With r²SCAN, we obtain for CsCl-type LaCd (Pm-3m) a volume of 30 Å³ per atom. Experimentally, it has a volume of 29.89 Å³/atom (diffraction).